Simulation summary

Formula	Space group	System	lab value	Method	Remark	Volume per atom [Å3/atom]
Ni2 Si2 Sr1	No. 139	-1.2% biaxial strain parallel to (001)	-	MACE-MPA-0 (machine-learned potential)	-	17
Hf2 Mo1	No. 63	uniaxial [010] strain of +1%	-	HSE12	-	20
Nb1 Ni1 Si1	No. 186	-	-	PET-OMat-S (machine-learned potential)	-	14
SbSeI (antimony selenide iodide)	No. 186	-	SbSeI (Pnma): volume 31.15 Å³/atom (diffraction)	r2SCAN+D3(BJ)	-	33
ScAlO3 (scandium orthoaluminate)	No. 11	-	ScAlO3 (Pnma): volume 9.30 Å³/atom (293 K, diffraction)	PET-OMAD-S (machine-learned potential)	-	12
Cd4 Ge1 O8 Sn1	No. 12	-	-	MACE-MPA-0 (machine-learned potential)	-	14
Nb1 Ni3	No. 223	-	Nb1 Ni3 (Pmmn): volume 12.44 Å³/atom (diffraction)	r2SCAN	-	12
Rh1 Sn2	No. 225	-1% biaxial strain parallel to (001)	unstrained Rh1 Sn2 (I4/mcm): volume 19.25 Å³/atom (diffraction)	PET-MAD-S 1.6 (machine-learned potential)	-	21
Mg2 Pb2 S3 Se1	No. 166	-	-	PET-OMAD-S (machine-learned potential)	-	22
SrBiS2Cl	C2/m	-	-	AM05	-	29
Cu1 Ti2 W1	No. 225	-	-	PBEsol	-	15
Ca1 S2 Sr1	No. 123	-1.5% biaxial strain parallel to (001)	-	PBEsol	-	24
As2 Bi1 Cs1 Zn4	No. 123	uniaxial [001] strain of -2%	-	PET-OMat-S (machine-learned potential)	-	26
Li3N (trilithium nitride)	No. 221	uniaxial [001] strain of +1.5%	unstrained Li3N (P6/mmm): volume 11.36 Å³/atom (diffraction)	r2SCAN	-	15
Cu1 Mg2 Ni1	No. 225	-	-	PET-OMat-S (machine-learned potential)	-	15
Br4 Fe1 Rb2	No. 139	-	-	HSE06	not the ground state	35
Hf1 N4 Ta1 Ti2	No. 25	-	-	OFR2	-	10
Mg2Rh3In	Cmmm	-2.25% uniaxial strain along [100]	-	LDA	-	15
Li1 Se2 Zr1	No. 164	uniaxial [0001] strain of +1.5%	-	LDA	-	19
Mg2CdZn2Se5	I-4m2	-	-	MS-PBEl	-	26
HfZrTa2N4	Pmm2	-	-	r2SCAN	-	11
Ge1 S4 Se6 Sn4	No. 156	-	-	optB88-vdW	-	25
Hf1 Ni4 Si4 Ta1	No. 65	at p = 5 GPa	-	r2SCAN	-	13
stannite-type Cu2ZnSiTe4	-	at p = 6 GPa	-	r2SCAN	-	24
PbSnSSe	R3m	at 4.5 GPa	-	r2SCAN	-	25
Br1 Cl3 Pb4 Te2	No. 8	-	-	rVV10	-	33
ScAlN2	R3m	+2% biaxial strain in the (0001) plane	-	PBEsol	-	13
HfNb3	P4/mmm	-	-	HSE06	-	19
Ta2W2Mo	I4mm	-	-	TM	-	16
S1 Se1 Sr2	No. 123	-	-	PBEsol	-	28
Bi1 In2 P1	No. 156	-	-	HISS	-	31
Hf2 N1 Pd1	No. 160	-	-	PET-OMAD-S (machine-learned potential)	-	15